Calculated properties

Experiment gives BaZr0.5Sn0.5O3 (alloy, Pm-3m) a band gap of 4.2 eV (UV-vis diffuse reflectance at room temperature). Calculations on Ba2ZrSnO6 [P4/mmm] with DFT (PBE) yield a computed maximum gap around the Fermi energy of 2.023 eV and a computed energy separation between the highest filled and lowest empty states of 2.023 eV. With HSE06@PBE, we obtain for Cs4SnS4 [P-43m] a computed maximum gap around the Fermi energy of 3.202 eV and a computed energy separation between the highest filled and lowest empty states of 3.202 eV. With revTPSS, we obtain for Mg2SnGeO6 [R3] a computed maximum gap around the Fermi energy of 3.294 eV and a computed energy separation between the highest filled and lowest empty states of 3.294 eV. Calculations on ZrSn3S8 [R-3m] with PBE0 yield a computed maximum gap around the Fermi energy of 2.321 eV and a computed energy separation between the highest filled and lowest empty states of 2.321 eV. As measured, undoped GeO2 (amorphous) has an optical gap of 5.63 eV. With DFT (PBEsol), we obtain for a substitutional P impurity at the O site in GeO2 [I41/amd] (1 in 20) a computed maximum gap around the Fermi energy of 0.813 eV and a computed energy separation between the highest filled and lowest empty states of 0.813 eV. With DFT-LDA, we obtain for Mg2CdZn2O5 [Cm] a computed maximum gap around the Fermi energy of 1.006 eV and a computed energy separation between the highest filled and lowest empty states of 1.006 eV. Calculations on a neutral C monovacancy (site 3 of 3) in SnSi4C5 [I-4m2] (50-atom cell) with HSEsol yield a computed maximum gap around the Fermi energy of 1.232 eV and a computed energy separation between the highest filled and lowest empty states of 1.232 eV. When Mo0.5W0.5Se2 (monolayer, P63/mmc) is measured, the optical gap is 1.65 eV (monolayer, 12 K, photoluminescence). With PBE0@PBE, we obtain for a neutral Se monovacancy (next to 3 Mo) in WMoSe4 [P-6m2] (24-atom cell) a computed maximum gap around the Fermi energy of 1.369 eV and a computed energy separation between the highest filled and lowest empty states of 1.369 eV. Calculations on CdZn3S2Se2 [P3m1] with HSE06@PBE yield a computed maximum gap around the Fermi energy of 1.754 eV and a computed energy separation between the highest filled and lowest empty states of 1.754 eV. With HSE06@PBE, we obtain for Mg3ZnO4 [Pm-3m] a computed maximum gap around the Fermi energy of 4.220 eV and a computed energy separation between the highest filled and lowest empty states of 4.220 eV. Calculations on neutral Cd on the Zn site (site 2 of 2) in MgCdZn4O6 [P2/m] (24-atom cell) with DFT (PBE) yield a computed maximum gap around the Fermi energy of 0.552 eV and a computed energy separation between the highest filled and lowest empty states of 0.552 eV. In experiments on undoped Si3N4 (amorphous), the band gap is 5.0 eV (298 K). Calculations on a neutral Si vacancy in β-Si3N4 [P63/m] (28-atom cell) with DFT-LDA (remark: doubtful: the moment doesn't fit the electron count, so bands are partly filled on this k-mesh) yield a computed maximum gap around the Fermi energy of 3.335 eV and a computed energy separation between the highest filled and lowest empty states of 0.000 eV. Calculations on Cu2CdSiSe4 [I-4] with PW91 yield a computed maximum gap around the Fermi energy of 0.450 eV and a computed energy separation between the highest filled and lowest empty states of 0.450 eV. When CuInSe0.5S1.5 (alloy, I-42d) is measured, the band gap is 1.33 eV (film, 295 K, optical transmission). With PBEsol0, we obtain for Cu2In2S3Se [C2] a computed maximum gap around the Fermi energy of 1.747 eV and a computed energy separation between the highest filled and lowest empty states of 1.747 eV. Calculations on a neutral O monovacancy (site 4 of 4) in SiGe3O8 [C2] (24-atom cell) with mBJ yield a computed maximum gap around the Fermi energy of 6.480 eV and a computed energy separation between the highest filled and lowest empty states of 6.480 eV. With DFT (r2SCAN), we obtain for a substitutional Ga impurity at the Sn site in SnGeO4 [P-421m] (1 in 4) a computed maximum gap around the Fermi energy of 2.131 eV and a computed energy separation between the highest filled and lowest empty states of 0.000 eV. Calculations on K4ZnAs2 [R-3m] with PBE0 yield a computed maximum gap around the Fermi energy of 2.225 eV and a computed energy separation between the highest filled and lowest empty states of 2.225 eV. Calculations on a neutral Li interstitial in Ga3AsSb2 [I-4m2] (30-atom cell) with DFT (r2SCAN) yield a computed maximum gap around the Fermi energy of 0.279 eV and a computed energy separation between the highest filled and lowest empty states of 0.000 eV. With revPBE+D3, we obtain for a substitutional Cu impurity at the Pb site in a sheet of PbSn3O4 (1 in 4) a computed maximum gap around the Fermi energy of 1.847 eV and a computed energy separation between the highest filled and lowest empty states of 0.789 eV. With revPBE, we obtain for neutral Si on the Ge site in GeSiO4 [Cmmm] (24-atom cell) a computed maximum gap around the Fermi energy of 2.667 eV and a computed energy separation between the highest filled and lowest empty states of 2.667 eV. With hybrid DFT (HSE06), we obtain for a substitutional Hg impurity at the In site in a sheet of InGa3Se4 (1 in 4) a computed maximum gap around the Fermi energy of 1.587 eV, a computed energy separation between the highest filled and lowest empty states of 0.595 eV, a total spin magnetic moment of the cell of 1 μ_B and a largest local spin magnetic moment μ_spin of 0.112 μ_B. With DFT (PBE), we obtain for a substitutional Zr impurity at the Ti site (10-fold site) in Ti2Pt2GeSi [R3m] (under -0.8% of biaxial strain in the (0001) plane ({111} on the underlying cubic axes), 1 in 8) a computed maximum gap around the Fermi energy of 0.823 eV and a computed energy separation between the highest filled and lowest empty states of 0.823 eV. With PW91, we obtain for Hg substituting for Al (site 1 of 2) in In5Al2P7 [Cm] (1 in 6) a computed maximum gap around the Fermi energy of 1.135 eV and a computed energy separation between the highest filled and lowest empty states of 0.000 eV. With PW91, we obtain for a substitutional La impurity at the Ba site in Ba2SrO3 [P-3m1] (25% La) a computed maximum gap around the Fermi energy of 2.125 eV and a computed energy separation between the highest filled and lowest empty states of 0.000 eV. Calculations on ScInN2 [R-3m] (under +2% of biaxial strain in the (0001) plane ({111} on the underlying cubic axes)) with DFT (PBE) yield a computed maximum gap around the Fermi energy of 1.770 eV and a computed energy separation between the highest filled and lowest empty states of 1.770 eV. Calculations on a substitutional Pb impurity at the In site (site 1 of 5) in In5AlAs6 [P3m1] (1 in 15) with DFT (r2SCAN) yield a computed maximum gap around the Fermi energy of 0.225 eV and a computed energy separation between the highest filled and lowest empty states of 0.000 eV. When undoped Si (diamond, Fd-3m) is measured, the band gap is 1.17 eV. With DFT (r2SCAN), we obtain for a neutral Li interstitial in diamond cubic Si [Fd-3m] (54-atom cell) a computed maximum gap around the Fermi energy of 0.751 eV and a computed energy separation between the highest filled and lowest empty states of 0.000 eV. In the lab, undoped NiO (R-3m) shows a band gap of 4.0 eV (powder, O K-edge x-ray emission and absorption). Calculations on Au substituting for Ni in NiO [R-3m] (1 in 14) with hybrid DFT (HSE06) yield a computed maximum gap around the Fermi energy of 1.990 eV, a computed energy separation between the highest filled and lowest empty states of 0.000 eV, a total spin magnetic moment of the cell of 1 μ_B and a largest local spin magnetic moment μ_spin of 1.651 μ_B. Calculations on Si substituting for P in In2AlPAs2 [Cm] (25% Si) with RPBE yield a computed maximum gap around the Fermi energy of 0.426 eV and a computed energy separation between the highest filled and lowest empty states of 0.000 eV. With DFT (PBE), we obtain for Br substituting for Se (next to 3 W) in WCrSe4 [P-6m2] (1 in 16) (remark: doubtful: the moment doesn't fit the electron count, so bands are partly filled on this k-mesh) a computed maximum gap around the Fermi energy of 0.237 eV and a computed energy separation between the highest filled and lowest empty states of 0.000 eV. Calculations on neutral Mn on the Se site in MnSeO4 [Cmcm] (36-atom cell) with r2SCAN+rVV10 (remark: not the ground state) yield a computed maximum gap around the Fermi energy of 0.833 eV and a computed energy separation between the highest filled and lowest empty states of 0.000 eV. In the lab, SiO2 (P3221) shows a band gap of 8.6 eV (XPS valence edge plus core-level electron energy loss onset). Calculations on alpha-quartz SiO2 [P3221] with DFT (PBE) yield a computed maximum gap around the Fermi energy of 6.023 eV and a computed energy separation between the highest filled and lowest empty states of 6.023 eV.